Formula	Symmetry	System	Functional	Remark	Result	experimental value
BiAu$_{3}$O$_{2}$Br$_{2}$	C2/m	-	HSE06 hybrid DFT	-	calculated direct gap E$_{g}$^dir 2.34 eV	-
Rb3CoO3Br	P63/m	-	r2SCAN+U	-	calculated electronic band gap 1.64 eV	-
Ti3NbAl2	I4/mmm	(110) surface	r2SCAN meta-GGA	-	surface formation energy 2.25 J/m^2	-
Zr3Ni2Be4	C2/m	-	r2SCAN meta-GGA	-	volume 13.7 Å³/atom	-
Cs2RbIrO6	Fm-3m	-	DFT (PBEsol)	-	formation energy per atom -1.09 eV per atom	-
NiFe$_{2}$SbO$_{6}$	P1	-	r2SCAN+U	-	maximum local moment m$_{max}$ 3.93 μB; saturation magnetization 0.76 T; energy of the lowest non-ferromagnetic order relative to the ferromagnetic state -30 meV per magnetic atom	-
K$_{2}$Ni$_{2}$VS$_{4}$	P4$_{2}$/mcm	-	r2SCAN meta-GGA	the magnetic order is undecided	total magnetic moment per atom 0.11 μB per atom	-
caesium cadmium triiodide	Cmmm	-	HSE06 hybrid DFT	-	calculated direct gap E$_{g}$^dir 3.97 eV; mass per unit volume 3.90 g/cc; decomposition energy ΔE$_{d}$ (compound minus competing phases) 39 meV per atom	-
KLaTc$_{2}$O$_{6}$	Cmcm	-	r2SCAN meta-GGA	-	formation energy per atom -2.32 eV per atom	-
tetragonal TlSe	I4/mcm	-	r2SCAN+rVV10	-	total magnetic moment per atom 0.00 μB per atom	-
Sr$_{3}$Ag$_{2}$Zn$_{4}$Ge$_{6}$	I4/mmm	-	r2SCAN meta-GGA	-	total magnetic moment per atom 0.00 μB per atom	-
LiNi$_{3}$Ti$_{2}$O$_{9}$	P1	-	r2SCAN+U	-	mass per unit volume 4.90 g/cc; decomposition energy ΔE$_{d}$ (compound minus competing phases) 90 meV per atom	-
LaMn$_{2}$Ni$_{3}$	P6/mmm	-	r2SCAN meta-GGA	-	volume 15.8 Å³/atom	-
dysprosium metaborate	C2	-	r2SCAN+rVV10	-	formation energy per atom -2.97 eV per atom	-
Fe2CrO4	Imma	-	r2SCAN meta-GGA	-	maximum local moment m$_{max}$ 3.59 μB; saturation magnetization 0.46 T; magnitude of the spin polarization at the Fermi level 45 %; energy of the lowest non-ferromagnetic order relative to the ferromagnetic state -160 meV per magnetic atom	Fe2CrO4 (spinel, Fd-3m): saturation moment per atom 0.29 μB (approximate)
ScNi$_{5}$	F$\bar{4}$3m	-	r2SCAN meta-GGA	-	maximum local moment m$_{max}$ 0.86 μB; saturation magnetization 0.36 T; magnitude of the spin polarization at the Fermi level 79 %; energy of the lowest non-ferromagnetic order relative to the ferromagnetic state 16 meV per magnetic atom	-
Ba$_{3}$MgSi$_{2}$O$_{8}$	P$\bar{3}$m1	-	r2SCAN meta-GGA	-	volume 14.2 Å³/atom	-
MgNi2Sn	Fm-3m	compare: unasked	RPBE	-	volume calculated with the RPBE functional 15.21 Å³/atom; formation energy computed using the RPBE functional -0.242 eV per atom	volume 14.17 Å³/atom (diffraction)
potassium tetrafluoromanganate(III)	C2/c	-	r2SCAN meta-GGA	the magnetic order is undecided	total magnetic moment per atom 0.67 μB per atom	-
Cs$_{3}$CuFeO$_{4}$	C2/c	-	r2SCAN meta-GGA	-	calculated electronic band gap 1.50 eV	-
K$_{2}$Ag$_{4}$S$_{3}$	P$\bar{4}$2m	-	DFT (PBE)	-	total magnetic moment per atom 0.00 μB per atom	-
Na$_{3}$LuCl$_{6}$	P2$_{1}$/c	-	HSE06 hybrid DFT	-	calculated electronic band gap 6.59 eV	-
Ca$_{3}$SeS$_{2}$	P$\bar{3}$m1	-	r2SCAN meta-GGA	-	formation energy per atom -2.41 eV per atom	-
YBiCr2O8	F222	-	r2SCAN+U fit to orders	-	spin-wave bandwidth (total-energy mapping method) 77 meV; Weiss temperature θ from a fit to spin-configuration energies 80 K; spin stiffness D (fit to magnetic orderings) 159 meV Å²	-
powellite (calcium molybdenum oxide)	-	-	r2SCAN meta-GGA	-	shear modulus of elasticity 40.8 GPa; E 105 GPa	shear modulus 39.84 GPa (293 K, Hill average from single-crystal elastic constants), Young's modulus 103 GPa
Li$_{2}$CaTiO$_{4}$	Pmn2$_{1}$	-	r2SCAN meta-GGA	-	volume 11.8 Å³/atom	-
LiHg$_{2}$Br$_{5}$	Cm	-	r2SCAN+rVV10	-	volume 30.0 Å³/atom	-
KCrCl2	I4/mcm	-	r2SCAN+U	-	energy of the lowest non-ferromagnetic order relative to the ferromagnetic state -65 meV per magnetic atom	-
CuVF6	P-1	-	r2SCAN+U	-	mass per unit volume 3.91 g/cc; decomposition energy ΔE$_{d}$ (compound minus competing phases) -25 meV per atom	-
Eu$_{2}$GeS$_{4}$	P2$_{1}$/m	-	r2SCAN+U, with Eu²⁺ and U = 5 eV	-	bottom of the unoccupied 4f states (r2SCAN+U) 10.2 eV; position of the highest occupied 4f level (r2SCAN+U) 0.2 eV	-
BiCoF$_{6}$	P$\bar{1}$	-	r2SCAN+U	-	calculated electronic band gap 1.66 eV	-
KMnCl3	Imma	-	r2SCAN+U	-	mass per unit volume 2.09 g/cc	KMnCl3 (tetragonal perovskite): density 2.67 g/cm³ (flotation in toluene)